Calculated properties

Ba2O6PbSn [C2/m, monoclinic], uniaxial [100] strain of -1% by DD-r2SCANH -> theoretical band gap 2.01 eV
ordered Mg0.25Cd0.75Te [P-43m, cubic] by HSE -> theoretical band gap 1.93 eV
Sc3Al2N5 [R-3m] by HSE -> theoretical band gap 1.56 eV
Al2InN5Sc2 [C2/m, monoclinic], +2% biaxial strain in (001), no Poisson relaxation by r²SCAN -> theoretical band gap 2.16 eV
1T-TaSe2 [P-3m1], -1% uniaxial strain along [1-100] by HSE06+D3(BJ) -> theoretical band gap 0.00 eV; vs expt.: unstrained TaSe2 (P63/mmc): band gap 0 eV (a metal, no gap)
CdNa2SnTe4 [I-4, tetragonal] by DD-r2SCANH -> theoretical band gap 2.41 eV
ordered LiSe0.75S0.25 [P3m1, trigonal], +1.8% shear, axes [0001] and [11-20] by GGA-PBEsol -> theoretical band gap 0.19 eV
ordered InAs0.25P0.75 [Pm-3m, cubic], +2% [110] uniaxial strain, lateral dimensions fixed by HSE -> theoretical band gap 0.00 eV
Li3Zr3PdPt2Ga3 [Imm2] by optB88-vdW -> theoretical band gap 1.16 eV
Cu2MgSe4Si [Pmn2_1, orthorhombic], uniaxial [010] strain of -1.2% by LDA -> theoretical band gap 0.79 eV
Hf2V2CN2 [Imm2] by SG4 -> theoretical band gap 0.00 eV
Ge6PbSi2Sn7 [Pm, monoclinic] by HSE -> theoretical band gap 0.00 eV